Computed values

NbMoRh2Al4 (P-4m2) by PET-OMat-S (machine-learned potential) => K0 155 GPa
Cd3Zn3S5Se (P3m1) by LDA (remark: doubtful: it includes the strain energy of another functional's geometry) => ΔHf -0.73 eV per atom
scheelite-type LuVO4 (I41/a), at 10 GPa by HSE12s => lowest ω_opt(Γ) (< 0 if imaginary) 125.5 cm⁻¹
magnesium ditantalate (P42/mnm), uniaxially strained by +1.6% along [110] by HSE06 => a-axis length 4.762 angstrom, lattice parameter c 9.142 angstrom, density ρ 7.724 g/cm^3, average nearest-neighbour interatomic distance 1.987 angstrom, minimum first-shell distance around Mg 2.083 angstrom, maximum first-shell bond length around magnesium 2.131 angstrom [measured: unstrained MgTa2O6 (P42/mnm): a = 4.719, c = 9.213 Å (polycrystal, X-ray diffraction)]
MoCdInF6 (P312) by PBEsol => harmonic mean of the directional hole effective masses 3.245 m0, isotropic shear modulus μ (Hill approximation) 9.03 GPa, VRH Young's modulus 24.60 GPa, C11 61.79 GPa, C12 42.59 GPa, C13 22.88 GPa
MnAl2Te4 (I-42m), [001]–[110] shear strain: +2.25% by PBEsol => highest Gamma-point phonon wavenumber of the calculated cell 359.7 cm⁻¹, maximum atom-resolved spin moment 4.201 Bohr magnetons, E(ε) − E(0) 0.900 meV per atom, τ_shear 0.424 GPa
MoW2 (Cmme), constrained to the TaW2 lattice by LAK => electronic DOS in a window of about ±0.2 eV centered on the Fermi energy 0.427 states/eV per atom
stannite-type copper zinc tin sulfide, uniaxially strained by +2.25% along [100] by N12 => E(ε) − E(0) 1.530 meV per atom, uniaxial stress (tension positive) 1.249 GPa
ordered CoPSe0.5S0.5 (P21) by r2SCAN+rVV10 (remark: doubtful) => electron band mass 3.56 m0
L12 titanium trialuminide by vdW-DF3-opt1 => electronic DOS in a window of about ±0.2 eV centered on the Fermi energy 0.587 states/eV per atom, average electron speed at the Fermi level 5.194 10⁵ m/s
NaLa2TaS2O4 (P1) by HSE06 => computed band-gap energy 3.84 eV
wurtzite gallium(III) nitride (P63mc), +2% isotropic strain within the (10-10) plane by r²SCAN => mean atomic volume 11.7 Å³/atom [measured: unstrained GaN (P63mc): volume 11.52 Å³/atom (diffraction)]
M'-lutetium orthotantalate (P2/c), +2.4% (100) biaxial strain, out-of-plane dimension fixed by r²SCAN => average nearest-neighbour interatomic distance 1.982 angstrom, minimum first-shell distance around Ta 1.880 angstrom, maximum first-shell bond length around tantalum 2.164 angstrom
SnZn4Te2Se3 (Cm) by HLE16 => computed band-gap energy 2.15 eV
Y2Mn2CoRuGe4 (C222) by r2SCAN+rVV10 => electronic DOS in a window of about ±0.2 eV centered on the Fermi energy 0.469 states/eV per atom, spin polarization P close to the Fermi level 3.13 %, maximum atom-resolved spin moment 3.360 Bohr magnetons
SrLaAgAl (F-43m), constrained to the SrLaAgSn lattice by r²SCAN (remark: doubtful) => directionally averaged resistivity–mean free path product 16.29 10⁻¹⁶ Ω m²
RbSnScF6 (P1) by PET-MAD-S 1.6 (machine-learned potential) (remark: doubtful) => mean atomic volume 17.0 Å³/atom
defect chalcopyrite magnesium gallium selenide by PET-MAD-S 1.6 (machine-learned potential) => mean atomic volume 25.6 Å³/atom
ordered CdS0.4Se0.2Te0.4 (R3m) by rMS-RPBEl (remark: doubtful: it includes the strain energy of another functional's geometry) => ΔHf -0.48 eV per atom
Sr2Sc3InO8 (Cm), +1.5% isotropic strain within the (100) plane by r²SCAN => computed band-gap energy 3.57 eV
SrSnSO6 (P312) by DSH => computed lowest direct band-gap energy E_dir 6.684 eV
Ba2MgS2BrCl (I4mm) by r²SCAN => mean atomic volume 28.7 Å³/atom
NiSc2S4 (C2/m) by HSE12 (remark: not the ground state) => computed band-gap energy 2.75 eV
Ge3Si6C (Cm), uniaxially strained by -3% along [001] by PBEsol => lowest ω_opt(Γ) (< 0 if imaginary) 90.30 cm⁻¹